Simulation summary

[HSE06] Mg2CdZn3Te6 (P1), neutral tellurium monovacancy (V_Te) (site 6 of 6), 24 atoms per supercell: computed widest gap near the Fermi level = 2.173 eV, computed gap between filled and empty levels = 2.173 eV
[GW (G0W0@r²SCAN)] ordered In0.25Al0.75P0.5Sb0.5 (P3m1), neutral antimony-on-indium antisite (Sb_In), 32 atoms per supercell: computed widest gap near the Fermi level = 0.466 eV, computed gap between filled and empty levels = 0.466 eV
[PBEsol] BaAs2O6 (C2/c), bismuth at the arsenic position (Bi_As) (6-fold site), substituted fraction x = 1/8: computed widest gap near the Fermi level = 1.951 eV, computed gap between filled and empty levels = 1.951 eV
[M11] BiInSb2Te6 (P1), neutral tellurium monovacancy (V_Te) (site 3 of 6), 30 atoms per supercell (remark: doubtful): computed widest gap near the Fermi level = 3.680 eV, computed gap between filled and empty levels = 3.680 eV
[HISS] ICl (Cm), bromine at the chlorine position (Br_Cl) (2-fold site), substituted fraction x = 1/16: computed widest gap near the Fermi level = 3.575 eV, computed gap between filled and empty levels = 3.575 eV
[DSH] Al3BP2As2 (Pmm2), neutral boron monovacancy (V_B), 72 atoms per supercell: computed widest gap near the Fermi level = 0.987 eV, net spin moment of the cell = 1 μB, largest spin moment on one atom = 0.164 μB
[HSE06] InS (Pnnm): computed widest gap near the Fermi level = 2.215 eV, computed gap between filled and empty levels = 2.215 eV; vs experiment: band gap 2.07 eV (orthorhombic, 4.2 K)
[LDA] ordered Cs0.25Rb0.25K0.5Cl (P2/m), neutral rubidium-on-cesium antisite (Rb_Cs), 32 atoms per supercell: computed widest gap near the Fermi level = 4.494 eV, computed gap between filled and empty levels = 4.494 eV
[GW (G0W0@r²SCAN)] ordered Si0.5Sn0.5 (P3m1), lead at the tin position (Pb_Sn) (site 1 of 4), substituted fraction x = 1/16: computed widest gap near the Fermi level = 0.448 eV, computed gap between filled and empty levels = 0.448 eV
[GW (G0W0@r²SCAN)] cristobalite-like GeSe2 (I-42d), magnesium at the germanium position (Mg_Ge), Mg doping level: 25%: computed widest gap near the Fermi level = 1.802 eV, computed gap between filled and empty levels = 1.802 eV; vs experiment: undoped GeSe2 (amorphous): optical gap 2.2 eV (optical absorption)
[r2SCAN] MnCl2Br2 (P-1), Nb substituting for Mn, 1 in 6: computed widest gap near the Fermi level = 0.418 eV, computed gap between filled and empty levels = 0.418 eV
[evGW@r²SCAN] SrBi2O6 (P-31m), gold at the bismuth position (Au_Bi), substituted fraction x = 1/6: computed widest gap near the Fermi level = 3.667 eV, computed gap between filled and empty levels = 3.667 eV; vs experiment: undoped SrBi2O6 (P-31m): optical gap 1.93 eV (diffuse reflectance)
[HSE06+D3(BJ)] ordered W0.25Mo0.75S0.75Se1.25 (Pm): computed widest gap near the Fermi level = 1.267 eV, computed gap between filled and empty levels = 1.267 eV
[RS-DDH] 2H-ScCuO2 (P63/mmc), Hg substituting for Cu, 1 in 8 (remark: doubtful): computed widest gap near the Fermi level = 1.162 eV; vs experiment: undoped ScCuO2 (phase not stated): optical gap 3.3 eV
[HSE06] SrGeN2 (P21/c): computed widest gap near the Fermi level = 3.949 eV, computed gap between filled and empty levels = 3.949 eV
[HSE06] karrooite (MgTi2O5), indium at the magnesium position (In_Mg), substituted fraction x = 1/6 (remark: doubtful: a hybrid seldom loses a moment, so this one has probably kept a false state from its start): computed widest gap near the Fermi level = 4.419 eV, computed gap between filled and empty levels = 0.000 eV, net spin moment of the cell = 0.000 μB, largest spin moment on one atom = 0.000 μB; vs experiment: undoped MgTi2O5 (Cmcm): band gap 3.6 eV (298 K)
[HSE06] MgBi2O6 (P42/mnm), sodium at the bismuth position (Na_Bi), substituted fraction x = 1/8: computed widest gap near the Fermi level = 0.689 eV, computed gap between filled and empty levels = 0.141 eV, net spin moment of the cell = 4 μB, largest spin moment on one atom = 0.857 μB; vs experiment: MgBi2O6 (P42/mnm): optical gap 1.8 eV (at an unstated temperature, on a degenerate n-type polycrystal)
[HSE06] K3TaNb2O9 (Pm): computed widest gap near the Fermi level = 3.498 eV, computed gap between filled and empty levels = 3.498 eV
[PBEsol] orthorhombic ZnSiN2, antimony at the nitrogen position (Sb_N) (site 2 of 2), substituted fraction x = 1/16: computed widest gap near the Fermi level = 1.532 eV, computed gap between filled and empty levels = 1.532 eV
[HSE06] ScGaAlN3 (Cmc21), neutral nitrogen monovacancy (V_N) (next to 2 Al and 2 Ga), 24 atoms per supercell: computed widest gap near the Fermi level = 2.081 eV, computed gap between filled and empty levels = 0.000 eV
[HSE06] hexagonal WO3 (P6/mmm): computed widest gap near the Fermi level = 1.717 eV, computed gap between filled and empty levels = 1.717 eV; vs experiment: WO3 (P6/mmm): band gap 2.81 eV (nanostructure, UV-vis diffuse reflectance)
[HSE06] Ta2VO6 (P42/mnm), tellurium at the tantalum position (Te_Ta), Te doping level: 12.5% (remark: not the ground state; doubtful): computed widest gap near the Fermi level = 1.145 eV
[r2SCAN] ordered Sr0.5Ca0.5O (P4/mmm), phosphorus at the oxygen position (P_O) (next to 2 Ca and 4 Sr), substituted fraction x = 1/16: computed widest gap near the Fermi level = 2.264 eV, computed gap between filled and empty levels = 0.000 eV
[HSE06] ordered WS0.5Se1.5 (P3m1), chromium at the tungsten position (Cr_W) (site 4 of 4), substituted fraction x = 1/12: computed widest gap near the Fermi level = 1.243 eV, computed gap between filled and empty levels = 1.243 eV
[HSE06] LaCrP2O8 (P-3): computed widest gap near the Fermi level = 5.323 eV, computed gap between filled and empty levels = 5.323 eV, largest spin moment on one atom = 2.585 μB
[HSE06] ordered Ag2S0.5Se0.5 (P4mm), mercury at the silver position (Hg_Ag), substituted fraction x = 1/16: computed widest gap near the Fermi level = 0.664 eV, computed gap between filled and empty levels = 0.591 eV, net spin moment of the cell = 1 μB, largest spin moment on one atom = 0.207 μB
[r²SCAN+D3(BJ)] tetragonal antiperovskite Li2HOCl, neutral hydrogen monovacancy (V_H), 40 atoms per supercell: computed widest gap near the Fermi level = 4.080 eV, computed gap between filled and empty levels = 1.990 eV
[M05] ordered Mg0.5Cd0.5Se (P3m1): computed widest gap near the Fermi level = 3.275 eV, computed gap between filled and empty levels = 3.275 eV
[r2SCAN] Ba2CuTeO6 (I4/mmm): computed widest gap near the Fermi level = 0.460 eV, computed gap between filled and empty levels = 0.460 eV
[optB88-vdW] M-type LuTaO4: computed widest gap near the Fermi level = 4.041 eV, computed gap between filled and empty levels = 4.041 eV
[B1WC] InGa6AlN8 (P3m1): computed widest gap near the Fermi level = 2.059 eV, computed gap between filled and empty levels = 2.059 eV
[HSE06] Cu3V2O8 (P21/c), Ga substituting for Cu (site 1 of 2), 1 in 6 (remark: not the ground state; doubtful): computed widest gap near the Fermi level = 2.136 eV; vs experiment: Cu3V2O8 (phase not stated): band gap 2.0 eV (n-type, approximate)